Comparing methods with experiment: lattice constant c

### K2B2ZrO6 (R-3m)
| source | value | notes |
|---|---|---|
| GGA-PBE | 17.94 Å | calculated |
| r²SCAN | 17.45 Å | calculated |
| HSE | 17.78 Å | calculated |
| lab | 17.518 Å | diffraction |

### HfOsP (P-62m)
| source | value | notes |
|---|---|---|
| r²SCAN | 3.837 Å | calculated |
| lab | 3.792 Å | ordered Fe2P type |

### Ta3Be2 (P4/mbm)
| source | value | notes |
|---|---|---|
| GGA-PBEsol | 3.311 Å | calculated |
| lab | 3.32 Å | U3Si2 type |

### TmNi2B2C (I4/mmm)
| source | value | notes |
|---|---|---|
| PBE0 | 10.32 Å | calculated |
| r²SCAN | 10.49 Å | calculated |
| HSE | 10.31 Å | calculated |
| GGA-PBEsol | 10.41 Å | calculated |
| GGA-PBE | 10.38 Å | calculated |
| lab | 10.586 Å | neutron powder diffraction |
| lab | 10.613 Å | diffraction |
| lab | 10.628 Å | 5 K, 11B-enriched, neutron powder diffraction |

### UCoAs2 (P4/nmm)
| source | value | notes |
|---|---|---|
| GGA-PBEsol | 8.809 Å | calculated |
| lab | 9.149 Å | diffraction |

### GdSeF (P4/nmm)
| source | value | notes |
|---|---|---|
| GGA-PBEsol | 7.054 Å | calculated |
| lab | 7.08 Å | powder XRD |

### AlB2-type MnB2
| source | value | notes |
|---|---|---|
| GGA-PBE | 2.949 Å | calculated |
| r²SCAN | 3.022 Å | calculated |
| HSE | 3.126 Å | calculated |
| GGA-PBEsol | 2.88 Å | calculated |
| LDA | 2.839 Å | calculated |
| lab | 3.039 Å | - |

### Ti2AlN (P63/mmc)
| source | value | notes |
|---|---|---|
| PBE0 | 13.55 Å | calculated |
| GGA-PBE | 13.64 Å | calculated |
| r²SCAN | 13.62 Å | calculated |
| HSE | 13.57 Å | calculated |
| LDA | 13.41 Å | calculated |
| lab | 13.619 Å | H phase |

### K2Ni12As7 (P-6)
| source | value | notes |
|---|---|---|
| GGA-PBE | 3.835 Å | calculated |
| lab | 3.743 Å | diffraction |

### SrMnF6 (R-3m)
| source | value | notes |
|---|---|---|
| r²SCAN | 6.769 Å | calculated |
| HSE | 6.816 Å | calculated |
| GGA-PBEsol | 6.742 Å | calculated |
| lab | 6.78 Å | BaGeF6 type, powder, X-ray diffraction |

### defect chalcopyrite CdIn2Te4
| source | value | notes |
|---|---|---|
| HSE | 12.54 Å | calculated |
| optB88-vdW | 12.63 Å | calculated |
| GGA-PBEsol | 12.42 Å | calculated |
| PBE0 | 12.54 Å | calculated |
| LDA | 12.28 Å | calculated |
| lab | 12.4 Å | thiogallate |
| lab | 12.41 Å | defect chalcopyrite, 298 K |
| lab | 12.401 Å | X-ray diffraction |
| lab | 12.3 Å | - |

### Na2OsO4 (P-62m)
| source | value | notes |
|---|---|---|
| GGA-PBE | 3.198 Å | calculated |
| lab | 3.157 Å | hexagonal, powder, 300 K, synchrotron XRD |

### T′-Eu2CuO4
| source | value | notes |
|---|---|---|
| GGA-PBE | 12.06 Å | calculated |
| GGA-PBEsol | 11.82 Å | calculated |
| lab | 11.903 Å | X-ray powder diffraction |
| lab | 11.904 Å | T', ceramic, sintered 1100 C, argon annealed 885 C |

### PaSb2 (P4/nmm)
| source | value | notes |
|---|---|---|
| r²SCAN | 8.766 Å | calculated |
| lab | 8.786 Å | ZrSiS type |

### tetragonal spinel CuRh2O4
| source | value | notes |
|---|---|---|
| r²SCAN | 8.503 Å | calculated |
| lab | 7.897 Å | tetragonally distorted spinel, 300 K, powder X-ray diffraction |
| lab | 7.902 Å | tetragonally distorted spinel, 300 K, neutron powder diffraction |
| lab | 7.901 Å | 295 K, diffraction |

### Nd5Co21B4 (P6/mmm)
| source | value | notes |
|---|---|---|
| GGA-PBE | 17.56 Å | calculated |
| lab | 17.652 Å | diffraction |